Compound & Symmetry & System & Method & Remark & Result & observed \\
\hline
(010) Ti₂IrCo₂Al surface & Amm2 & 3.8 Å thin film & PBE & - & work function φ 3.67 eV & - \\
SnO & Pmn2₁ & freestanding sheet, 2-layer-thick film & optB88-vdW & - & ionization potential (IP) 5.13 eV & SnO (P4/nmm): ionisation energy = 4.65 eV (film, p-type, measured in air, photoelectron spectroscopy in air) \\
(110) rock salt AlN surface & - & 10.0 Å thin film & HSE06 & - & electron affinity χ 3.07 eV & AlN (wurtzite, P63mc): electron affinity = 1.9 eV (298 K) \\
rock-salt NaF & Fm-3m & (001) surface, 11.7 Å film & SevenNet-l3i5 (machine-learned potential) & - & surface energy per unit area 0.28 J/m^2 & - \\
B3NP2 & Imm2 & (100) surface, 7.5 Å film & PBEsol & - & electron affinity χ 4.80 eV & - \\
La₈O₄Se₃S₅ & P1 & - & PBEsol+D3(BJ) & doubtful: it includes the strain energy of another functional's geometry & La₂OSe₂–La₂OS₂ mixing energy (P21/c endmembers as reference) 10.29 meV per atom & - \\
wurtzite CdSe & - & neutral vacancy on the Cd sublattice (V(Cd)), simulation box of 36 atoms & PBEsol & - & mean outward NN displacement Δr around the defect -0.212 Å; displacement d_max of the most displaced host atom 0.249 Å & - \\
(110) ZnTe surface & - & 6.6 Å thin film & WC & - & electron affinity χ 3.55 eV & ZnTe (cubic, F-43m): electron affinity = 3.5 eV \\
GeSb₂Se₂Te₂ & R3m & substitutional Pb on the Sb site (Pb(Sb)) (next to 6 Se), site fraction 1/8 & rVV10 & - & calculated maximum gap around the Fermi energy 0.265 eV; calculated E_gap (HOMO-LUMO) 0.000 eV & - \\
TaMoS₂Te₂ & P-6m2 & substitutional Sb on the Ta site (Sb(Ta)), site fraction 1/4 & PBE+D3(BJ) & - & length of lattice vector a 3.307 Å; cell parameter along the c axis 13.78 Å; average of the 6 shortest interatomic distances from the doping site 2.994 Å; volume change per atom 4.672 % & - \\
ZrSe₂ & P6₃/mmc & freestanding sheet, 1-layer & PBE+D3(BJ) & - & E_form -1.09 eV atom⁻¹ & - \\
θ-TaN & P-6m2 & - & SevenNet-0 (machine-learned potential) & - & average volume per atom 10.9 Å3/atom & volume = 10.78 Å³/atom (diffraction) \\
ZnSiCS & R3m & freestanding sheet, 5-layer-thick film & PBE+D4 & doubtful & work function φ 3.77 eV & - \\
cassiterite (SnO₂) & - & (001) surface plane, 6.4 Å thin film & vdW-DF-cx & - & electron affinity χ 6.35 eV & SnO2 (P42/mnm): electron affinity = 5 eV \\
In₃Ga₃As₅P & Cm & - & MACE-MPA-0 (machine-learned potential) & - & E_form -0.27 eV atom⁻¹ & - \\
Ta₂WCN₂ & Amm2 & - & PBE & - & length of lattice vector a 2.903 Å; unit cell dimension b 9.187 Å; cell parameter along the c axis 5.189 Å; density 14.06 g cm⁻³; average nearest-neighbor distance ⟨dNN⟩ 2.072 Å; average nearest-neighbor distance around W (CN = 3) 2.017 Å & - \\